First-principles data

compound; symmetry; case; method; remark; result; experiment
PdBaP; P63/mmc, No. 194; -; DFT (PBEsol); doubtful; ρ(300 K) 35.9 uOhm cm; -
BeCN2; I-42d, No. 122; at 3 GPa; r2SCAN meta-GGA; -; (V − V0)/V0 -3.184 %; -
InCuHf; P63mc, No. 186; -; DFT-LDA; doubtful: it includes the strain energy of another functional's geometry; formation energy from the elements -0.22 eV per atom; -
S; P3221, No. 154; -; r2SCAN+D3(BJ); -; V/N 24.0 Å³ per atom; S (Fddd): volume = 25.76 Å³/atom (298 K, diffraction)
BiIn2LaTe6; Cm; -; HSE06+D3(BJ); -; V/N 32.2 Å³ per atom; -
NaLi2Se2S7; Imm2; -; r2SCAN+D3(BJ)-ATM; -; D(E) averaged from about 0.4 eV below to about 0.4 eV above EF 0.182 states/eV per atom; -
Ag2BeGeSe4; I-42m, No. 121; -; r2SCAN meta-GGA; -; "density 5.523 g/cm3; mean nearest-neighbour (NN) spacing 2.382 Å; a-axis length 5.380 Å; c lattice constant 12.74 Å; avg. distance from Ag to its 4 NNs 2.640 Å"; -
Mn3HgS2Te2; R3m, No. 160; on the lattice of HgZn3S2Te2; HSE06 hybrid DFT; doubtful; calculated band-gap energy 0.64 eV; -
Sr2Ca2Sb2S; I4/mmm; -; DD-RSH-CAM; -; calculated smallest direct gap 1.843 eV; -
Hf2S; P63/mmc; +2.4% uniaxial strain along [11-20]; AM05; without LO-TO splitting; maximum zone-center phonon frequency (no LO-TO splitting) 324 cm⁻¹; -
NbTa4HfC6; P3m1, No. 156; -; DFT (PBEsol); -; "frequency of the lowest Γ-point optical mode (negative values denote imaginary frequencies) 82.69 cm⁻¹; phonon-limited basal-plane resistivity at 300 K 20.43 uOhm cm; c-axis resistivity due to electron-phonon scattering at 300 K 25.40 uOhm cm; EPC constant λ 0.660; electron mean free path λ (300 K) 4.758 nm"; -
Al3PtWTi; Amm2, No. 38; -; DFT (PBEsol); -; bulk modulus 171 GPa; -
Si3MoRu2; P4/mmm, No. 123; -; WC; -; calculated band-gap energy 0.00 eV; -
CoMo; P4/mmm, No. 123; on the lattice of MoIr; r2SCAN meta-GGA; -; "D(E) averaged from about 0.2 eV below to about 0.2 eV above EF 1.016 states/eV per atom; mean carrier speed at the Fermi energy 4.513 10⁵ m/s; DOS spin polarization near EF -1.20 %; largest atomic spin magnetic moment 1.788 μB"; -
Y2SSe2; Immm, No. 71; -; PET-OMAD-S (machine-learned potential); without LO-TO splitting; maximum zone-center phonon frequency (no LO-TO splitting) 275 cm⁻¹; -
ordered CdS0.2Se0.8; R3m, No. 160; -; DFT (PBEsol); -; frequency of the lowest Γ-point optical mode (negative values denote imaginary frequencies) 24.31 cm⁻¹; -
Ag2ZnGeS4; I-42m; -; r2SCAN meta-GGA; -; V/N 21.4 Å³ per atom; -
GaTiMg2; P4/mmm, No. 123; -; r2SCAN meta-GGA; -; "density 3.880 g/cm3; mean nearest-neighbour (NN) spacing 2.868 Å; a-axis length 4.056 Å; c lattice constant 4.324 Å; mean Ga-site bond distance (CN = 12) 2.932 Å"; -
Sn4CuPd2; R-3m, No. 166; +5.4% shear strain between [0001] and [1-100]; r2SCAN+SOC; -; D(E) averaged from about 0.2 eV below to about 0.2 eV above EF 0.352 states/eV per atom; -
In3CuNi2; Cmmm, No. 65; -; HSE06 hybrid DFT; -; calculated band-gap energy 0.00 eV; -
Ni3RuSi8; Pm-3m, No. 221; -; r2SCAN meta-GGA; -; "EPC constant λ 0.280; electron mean free path λ (300 K) 14.00 nm"; -
CdZnC2N4; R-3m, No. 166; 1 + 1 superlattice; DFT-LDA; doubtful; hole conductivity effective mass (directional harmonic mean) 0.709 m0; -
TiKF2BrCl; I4/mmm, No. 139; -; DFT-LDA; -; net magnetic moment μ 0.17 Bohr magnetons per atom; -
TiSi4C5; I-4; -; HSE06 hybrid DFT; -; calculated smallest direct gap 2.729 eV; -
NiIrBa2O6; Fm-3m, No. 225; -; HSE06 hybrid DFT; -; "a-axis length 8.035 Å; density 7.960 g/cm3; mean nearest-neighbour (NN) spacing 2.125 Å"; -
Ir3CaB; Pm-3m, No. 221; -; HSE06 hybrid DFT; without LO-TO splitting; maximum zone-center phonon frequency (no LO-TO splitting) 597 cm⁻¹; -
CuIrZr4; Cmmm, No. 65; -; DFT-LDA; -; formation energy from the elements -0.40 eV per atom; -
Ag2Pt3Ba; P6/mmm, No. 191; on the lattice of BaPt3Cu2; MACE-MPA-0 (machine-learned potential); -; frequency of the lowest Γ-point optical mode (negative values denote imaginary frequencies) 65.98 cm⁻¹; -
Cd3S2Te; Imm2; -; r2SCAN meta-GGA; -; "frequency of the lowest Γ-point optical mode (negative values denote imaginary frequencies) 41.07 cm⁻¹; orientation-averaged phonon thermal conductivity at 300 K 5.331 W/mK; average lattice thermal conductivity of the isotopically pure crystal at 300 K 5.450 W/mK"; -
Sr2SiF8; C2/m, No. 12; +3% uniaxial strain along [001], other dimensions held; HSE06 hybrid DFT; -; "mean nearest-neighbour (NN) spacing 1.940 Å; d_min(Si–first shell) 1.659 Å; longest Si–neighbour distance in the first coordination sphere 1.722 Å"; -
Si3Ge3N8; R-3m; -; DFT (PBEsol); -; "one-third of the trace of the high-frequency dielectric tensor 6.037; isotropically averaged refractive index n(λ → ∞) 2.457; ne − no 0.047"; -
omega-phase Ti; -; +2.4% uniaxial strain along [1-100], other dimensions held; AM05; -; mean carrier speed at the Fermi energy 2.046 10⁵ m/s; -